First-principles data

compound  space group  system  expt.  method  remark  result
Cd3Zn3S2Se4  P3m1  -  -  PET-OMat-S (machine-learned potential)  -  cell volume per atom 25.5 Å³ per atom
BaCu2TiTe3Se  No. 1  -  -  r²SCAN+D3(BJ)-ATM  -  cell volume per atom 29.7 Å³ per atom
Ga3PSb2  P3m1  at 0.5 GPa  -  PBEsol  -  density of states N(E) averaged over approximately E_F ± 0.2 eV 0.048 states/eV per atom
dicobalt carbide  No. 58  -2.4% [100] uniaxial strain  -  PBEsol  without LO-TO splitting  highest Γ-point phonon frequency 720 cm⁻¹
hexagonal WSi2  P6222  +2% biaxial strain in the (10-10) plane  WSi2 (hexagonal, P6222): band gap = 0.4 eV (film, resistivity vs temperature)  HSE06  -  calculated band gap 0.33 eV
ZGP  No. 115  biaxially strained by +2% in the (001) plane  unstrained ZnGeP2 (I-42d): band gap = 2.0 eV (single crystal, absorption edge and electroreflectance)  rMGGAC  -  calculated band gap 0.86 eV
TaTiFe4  No. 216  same cell size and shape as HfTiFe4  -  PBEsol  -  magnetic moment 0.94 μB per atom
Rb2KTeH  No. 123  -  -  SG4  -  ΔE_f -0.60 eV atom⁻¹
NbPt2  No. 139  -  NbPt2 (Immm): volume = 15.60 Å³/atom (diffraction)  LDA  -  cell volume per atom 15.8 Å³ per atom
Ir3Au  No. 65  same cell size and shape as Pt3Au  -  r2SCAN  -  calculated band gap 0.00 eV
tin(IV) chloride  No. 15  under 3 GPa  -  r²SCAN+D3(BJ)  -  lowest optical phonon frequency at Γ (imaginary shown as negative) 50.47 cm⁻¹
Fr2AsOCl3F2  No. 8  -  -  r²SCAN+D3(BJ)  doubtful: it includes the strain energy of another functional's geometry  ΔE_f -1.87 eV atom⁻¹